Calculated properties

DFT-HSE06 gives Li5NBr2 (space group Immm) a calculated largest gap near EF of 3.336 eV and a calculated E_gap (HOMO-LUMO) of 3.336 eV. DFT-HSE06 predicts that FrAsH (space group C2/m) has a calculated largest gap near EF of 0.996 eV and a calculated E_gap (HOMO-LUMO) of 0.996 eV. optB86b-vdW predicts that a neutral Al-on-Si antisite in pyrope (Mg3Al2Si3O12) (80-atom supercell) has a calculated largest gap near EF of 5.281 eV and a calculated E_gap (HOMO-LUMO) of 0.000 eV. When undoped Mg3Al2Si3O12 (pyrope, Ia-3d) is measured, the band gap is 8.7 eV (300 K, normal-incidence specular reflectance). DFT-HSE06 gives a neutral C monovacancy (site 6 of 8) in Ti3Si5C8 (space group Pm) (32-atom supercell) (remark: doubtful: the moment doesn't fit the electron count, so bands are partly filled on this k-mesh) a calculated largest gap near EF of 0.698 eV, a calculated E_gap (HOMO-LUMO) of 0.000 eV, a net spin magnetisation per cell of 1.5 Bohr magnetons and a largest on-site spin moment of 0.347 Bohr magnetons. DFT-r2SCAN gives SrCaTi2O6 (space group I-42m) a calculated largest gap near EF of 2.586 eV and a calculated E_gap (HOMO-LUMO) of 2.586 eV. DFT-HSE06 gives K2B2Se7 (space group P-1) a calculated largest gap near EF of 2.754 eV and a calculated E_gap (HOMO-LUMO) of 2.754 eV. DFT (LDA) predicts that N-site S (site 2 of 2) in Ga5N2P2As (space group Imm2) (substituted fraction x = 1/10) has a calculated largest gap near EF of 0.403 eV and a calculated E_gap (HOMO-LUMO) of 0.000 eV. N12 gives In5NP4 (space group I-4) a calculated largest gap near EF of 0.336 eV and a calculated E_gap (HOMO-LUMO) of 0.336 eV. DFT-HSE06 predicts that ordered Mg0.25Zn0.75S0.25Se0.75 (space group P3m1) has a calculated largest gap near EF of 2.743 eV and a calculated E_gap (HOMO-LUMO) of 2.743 eV. DFT-HSE06 predicts that As-site Bi (site 3 of 6) in ordered In0.125Ga0.875P0.25As0.75 (space group Cm) (substituted fraction x = 1/12) has a calculated largest gap near EF of 0.864 eV and a calculated E_gap (HOMO-LUMO) of 0.864 eV. DFT-HSE06 predicts that Na-site Sr in NaMgLaWO6 (space group C2/m) (substituted fraction x = 1/4) has a calculated largest gap near EF of 4.102 eV, a calculated E_gap (HOMO-LUMO) of 0.000 eV, a net spin magnetisation per cell of 1 Bohr magnetons and a largest on-site spin moment of 0.206 Bohr magnetons. DFT-r2SCAN gives neutral He in an interstitial position in NaCaLuH6 (space group P-6) (27-atom supercell) a calculated largest gap near EF of 3.623 eV and a calculated E_gap (HOMO-LUMO) of 3.623 eV. DFT-HSE06 gives Ag-site Co in Ag2MnSnS4 (space group I-42m) (substituted fraction x = 1/8) a calculated largest gap near EF of 0.423 eV, a calculated E_gap (HOMO-LUMO) of 0.306 eV, a net spin magnetisation per cell of 22 Bohr magnetons and a largest on-site spin moment of 4.453 Bohr magnetons. Experiment gives undoped Ag2MnSnS4 (monoclinic) a band gap of 2.0 eV. DFT-HSE06 gives S substituting for N (site 2 of 8) in ScInN2 (space group R3m) (1 in 24) (remark: doubtful: the k-mesh, or the interpolation on it, may be too coarse) a calculated largest gap near EF of 1.619 eV. MS-B86bl gives S-site Cl (site 5 of 8) in ordered Cd0.125Hg0.25Zn0.625S (space group P3m1) (substituted fraction x = 1/24) a calculated largest gap near EF of 0.552 eV and a calculated E_gap (HOMO-LUMO) of 0.000 eV. DFT-HSE06 predicts that Zn substituting for Ni in BaTiNiP2 (space group I-4m2) (1 in 5) has a calculated largest gap near EF of 0.482 eV. DFT-HSE06 gives TaIrZn2 (space group F-43m) a calculated largest gap near EF of 0.476 eV and a calculated E_gap (HOMO-LUMO) of 0.476 eV. LAK gives zinc telluride (ZnTe) (space group P6422) a calculated largest gap near EF of 1.285 eV and a calculated E_gap (HOMO-LUMO) of 1.285 eV. Measurements on ZnTe (cubic, F-43m) find a band gap of 2.26 eV (300 K). HISS+SOC gives a neutral Te-on-Cd antisite (site 1 of 3) in Mg3Cd3S2Te4 (space group P1) (36-atom supercell) a calculated largest gap near EF of 1.996 eV and a calculated E_gap (HOMO-LUMO) of 1.996 eV. RS-DDH predicts that Mo-site W (site 1 of 2) in ordered Sr0.5Ca0.5MoO4 (space group I-4m2) (substituted fraction x = 1/8) has a calculated largest gap near EF of 6.944 eV and a calculated E_gap (HOMO-LUMO) of 6.944 eV. HISS gives O-site F (site 2 of 4) in monoclinic Ba2CoSi2O7 (substituted fraction x = 1/28) a calculated largest gap near EF of 3.058 eV, a calculated E_gap (HOMO-LUMO) of 3.058 eV, a net spin magnetisation per cell of 11 Bohr magnetons and a largest on-site spin moment of 2.644 Bohr magnetons. DFT-r2SCAN predicts that Mo-site Lu (site 1 of 2) in beta′-molybdenum trioxide (substituted fraction x = 1/8) has a calculated largest gap near EF of 0.820 eV and a calculated E_gap (HOMO-LUMO) of 0.663 eV. In the lab, undoped MoO3 (α, orthorhombic, Pnma) shows an optical gap of 3.1 eV (powder, 298 K, approximate, UV-Vis diffuse reflectance). DFT-PBEsol predicts that neutral Li in an interstitial position in CaSnN2 (space group R-3m) (28-atom supercell) has a calculated largest gap near EF of 1.714 eV and a calculated E_gap (HOMO-LUMO) of 0.000 eV. As measured, undoped CaSnN2 (R-3m) has a band gap of 2.3 eV (UV-vis diffuse reflectance). DFT-r2SCAN gives S-site As (5-fold site) in lanthanum yttrium sulfide (LaYS3) (space group P21/m) (substituted fraction x = 1/24) a calculated largest gap near EF of 0.765 eV and a calculated E_gap (HOMO-LUMO) of 0.765 eV.